HSEsol gives CdHg4SSe3Te (space group C2221, orthorhombic) (under biaxial strain of +2% in the (010) plane, other dimensions fixed) a computed band gap of 0.00 eV.

BEEF-vdW predicts that Br6Tl2W (space group Fm-3m, cubic) has a density of states within about 0.2 eV of the Fermi level of 1.331 states/eV per atom.

LDA+SOC gives W3Mo2Ru3 (space group Pm) a density of states within about 0.2 eV of the Fermi level of 1.022 states/eV per atom.

DFT-PBEsol gives Al3Cr4Ta (space group P4/mmm, tetragonal) a lowest optical phonon at the zone centre (negative if imaginary) of 104.3 cm⁻¹.

BEEF-vdW gives Cl3Cr (space group Pm-3m, cubic) (remark: not the ground state) a density of states within about 0.2 eV of the Fermi level of 1.202 states/eV per atom, a mean Fermi velocity of 1.263 10⁵ m/s, a spin polarisation near the Fermi level of 83.53 % and a largest spin moment on one atom of 2.881 μB. Measurements on Cl3Cr (hexagonal) find an ordered moment of 2.7 μB (for Cr, neutron diffraction).

HSE12s gives Na2PbSe4Si (space group I-42m, tetragonal) a computed smallest direct gap of 2.874 eV.

optB88-vdW predicts that ZrTaSnTe6 (space group Cm) has a formation energy of -0.45 eV/atom.

DFT (r2SCAN) gives mawsonite (Cu6Fe2S8Sn) ((001) in-plane biaxial strain of +3%) (remark: not the ground state) a volume of 18.4 Å³/atom. When unstrained Cu6Fe2S8Sn (P-4m2) is measured, the volume is 18.22 Å³/atom (diffraction).

HSEsol gives beta-GeTe a volume of 25.7 Å³/atom. In experiments on it, the volume is 27.16 Å³/atom (diffraction).

DFT (LDA) predicts that ScZn5 (space group P6/mmm) has a density of states within about 0.2 eV of the Fermi level of 0.373 states/eV per atom.

PET-OMAD-S (machine-learned potential) gives Cs2Rb2Mg4Sb3As (space group I4mm) (on the lattice of Cs2K2Mg4Sb3As) an elastic constant C44 of 8.09 GPa, a Poisson's ratio (Hill average) of 0.271, a longitudinal speed of sound in a polycrystal of 3.098 km/s, a transverse speed of sound in a polycrystal of 1.736 km/s and an elastic Debye temperature of 180.5 K.

PBE0 predicts that HfSe4Sn (space group P-3m1, trigonal) has a computed smallest direct gap of 2.465 eV.

hybrid DFT (HSE06) gives Ba2SnZn2 (space group C2/c, monoclinic) (remark: doubtful: it includes the strain energy of another functional's geometry) a formation energy of -0.37 eV/atom.

WC gives alpha′-Ag3In (space group Pm-3m) a density of states within about 0.2 eV of the Fermi level of 0.295 states/eV per atom and a mean Fermi velocity of 12.22 10⁵ m/s.

DFT-PBEsol gives AlBiCd2O6 (space group R3, rhombohedral) (same cell size and shape as Cd2GaBiO6) (remark: doubtful: the gap is so narrow that the bands may be crossed or inverted) a computed smallest direct gap of 0.067 eV.

DFT-PBEsol predicts that Ni3S4Zn (space group P-43m, cubic) has a lowest optical phonon at the zone centre (negative if imaginary) of 104.5 cm⁻¹.

DFT-PBEsol predicts that Mn4Ni5 (space group I4/mmm, tetragonal) ((001) in-plane biaxial strain of +1.5%) (remark: not the ground state) has a density of states within about 0.2 eV of the Fermi level of 0.949 states/eV per atom, a spin polarisation near the Fermi level of 61.22 %, a largest spin moment on one atom of 2.866 μB, an energy relative to the unstrained cell of 3.706 meV/atom and a mean in-plane stress, positive in tension of 3.387 GPa.

DFT-PBEsol predicts that B2CaO6Y (space group R-3, rhombohedral) has a volume of 12.2 Å³/atom.

DFT (LDA) gives InPd5Sb (space group P4/mmm, tetragonal) (remark: doubtful: it includes the strain energy of another functional's geometry) a formation energy of -0.46 eV/atom.

DFT (LDA) gives VMn2GaO6 (space group R3) (+1.6% biaxial strain in the (0001) plane) a net magnetic moment of 1.00 μB/atom.

DFT-PBEsol predicts that CdLaPS (space group R-3m, rhombohedral) (remark: doubtful) has a lattice constant c of 33.32 Å.

DFT (r2SCAN) gives HfNbSn2TaZr (space group C2, monoclinic) a volume of 21.0 Å³/atom.

PBEsol+SOC predicts that USbTe (space group P4/nmm) has a density of states within about 0.2 eV of the Fermi level of 1.770 states/eV per atom, a largest spin moment on one atom of 1.968 μB and a largest orbital moment on one atom, in size of 2.945 μB. Experiment gives it an ordered moment of 1.93 μB (tetragonal P4/nmm, single crystal, for U, magnetization).

r²SCAN+rVV10 predicts that CaCrH6 (space group R-3, rhombohedral) has a volume of 8.3 Å³/atom.